Calculated properties

vdW-DF-cx run on ordered In0.5Ga0.5S [P63mc], 2D sheet, thickness 1 layer finished: calculated Eg (direct) = 2.169 eV
HSE06 hybrid DFT run on PbS (lead(II) sulfide) [P63/mmc], (11-20) surface, slab thickness = 8.1 Å finished: calculated Eg (direct) = 1.633 eV; vs experiment: bulk PbS (rocksalt, Fm-3m): smallest direct gap 0.41 eV (300 K)
HSE06 hybrid DFT run on KNaRbSb(110) surface [F-43m], slab thickness = 8.6 Å finished: calculated Eg (direct) = 0.674 eV
HSE06 hybrid DFT run on Na2PdSe2(100) surface [Cmc21], slab thickness = 3.7 Å finished: calculated Eg (direct) = 2.059 eV
HSE06 hybrid DFT run on BaCaAsF, (101) film, about 8 Å thick (on the ordered crystal's own axes) finished: calculated Eg (direct) = 2.091 eV
HISS+SOC run on SnS (tin(II) sulfide) [P4/nmm], (001) surface, slab thickness = 5.7 Å finished: calculated Eg (direct) = 2.052 eV; vs experiment: bulk SnS (orthorhombic puckered-layer (Pmcn), Pnma): smallest direct gap 1.28 eV (300 K, polarized reflection/transmission)
PBEsol+D3(BJ) run on Ca2CdSb2 [Cmc21] finished: calculated Eg (direct) = 0.604 eV
HSE06 hybrid DFT run on ZnSiO3 [R3m], (11-20) surface, 9.4 Å film finished: calculated Eg (direct) = 4.811 eV
HISS run on HgK2Te2 [C2/m] finished: calculated Eg (direct) = 2.714 eV, hole eff. mass (directional harmonic avg.) = 1.006 mₑ
HSE06 hybrid DFT run on BaBrPSr(11-20) surface [R3m], slab thickness = 9.0 Å finished: calculated Eg (direct) = 1.800 eV
r2SCAN+rVV10 run on Br4Cl2NiRb2(101) surface [I4/mmm], slab thickness = 11.6 Å finished: calculated Eg (direct) = 0.341 eV
DFT-LDA run on InGaAl3P5 [Imm2], (100) surface, 7.8 Å film finished: calculated Eg (direct) = 1.618 eV
HSE06 hybrid DFT run on PbSr3Te4 [P4/mmm] finished: calculated Eg (direct) = 1.847 eV
r2SCAN+D3(BJ) run on CdH3I3S [P1], 2D sheet, 2 monolayers finished: calculated Eg (direct) = 2.637 eV
sX-LDA run on F6PdRb2(111) surface [Fm-3m], slab thickness = 14.8 Å finished: calculated Eg (direct) = 5.245 eV
HSE06 hybrid DFT run on SnTe4Y2(001) surface [C2/m], slab thickness = 13.5 Å finished: calculated Eg (direct) = 1.407 eV
DFT-LDA run on BCuSSe [Cc] finished: calculated Eg (direct) = 1.324 eV
HISS run on ordered Sn0.8Ge0.2Te(11-20) surface [R-3m], slab thickness = 4.4 Å finished: calculated Eg (direct) = 1.104 eV
HSE06 hybrid DFT run on ordered In0.2Ga0.4Al0.4N(110) surface [I4mm], slab thickness = 8.6 Å finished: calculated Eg (direct) = 2.257 eV
DFT (PBEsol) run on MgTi3O6 [R-3], (11-20) surface, 7.7 Å film (remark: doubtful: the gap is so narrow that the bands may be crossed or inverted) finished: calculated Eg (direct) = 0.214 eV
HSE06 hybrid DFT run on K2ZnF4 (potassium tetrafluorozincate) [I4/mmm] finished: calculated Eg (direct) = 7.970 eV
N12-SX run on Cu2S2SeSn [Cmc21] finished: calculated Eg (direct) = 0.604 eV
HSE06 hybrid DFT run on In6N3PAs2 [P31m], (10-10) surface, 5.8 Å film finished: calculated Eg (direct) = 1.333 eV
HSE06+D3 run on CaCl2O4 [Ccce], 2D sheet, thickness 1 layer finished: calculated Eg (direct) = 4.963 eV
HSEsol run on HLaS2 [P21/m] finished: calculated Eg (direct) = 3.158 eV
HSE06 hybrid DFT run on Ag2WSe4 [I-42m] finished: calculated Eg (direct) = 2.011 eV, hole eff. mass (directional harmonic avg.) = 0.660 mₑ
HSE06 hybrid DFT run on ThRhSb [F-43m], (110) surface, 9.4 Å film finished: calculated Eg (direct) = 0.791 eV
r2SCAN meta-GGA run on ZnSnO3 (zinc metastannate) [Pnc2], (010) surface, slab thickness = 15.6 Å finished: calculated Eg (direct) = 1.395 eV; vs experiment: bulk ZnSnO3 (R-3): optical gap 3.7 eV (at an unstated temperature, by optical absorption)
HSE06 hybrid DFT run on InAl4As3Sb2 [C2], (100) surface, 14.1 Å film finished: calculated Eg (direct) = 1.034 eV
HISS run on ordered In0.2Al0.8N(100) surface [I-4], slab thickness = 3.5 Å finished: calculated Eg (direct) = 1.987 eV; vs experiment: In0.2Al0.8N (alloy, P63mc): band gap 4.44 eV (film, in the basal plane, 300 K, spectroscopic ellipsometry)
optB86b-vdW run on ordered In0.2Al0.8P0.4As0.6(100) surface [Imm2], slab thickness = 4.0 Å finished: calculated Eg (direct) = 1.737 eV
HSE12 run on CuIn2AsS2 [I-4m2], (100) surface, 4.1 Å film finished: calculated Eg (direct) = 2.099 eV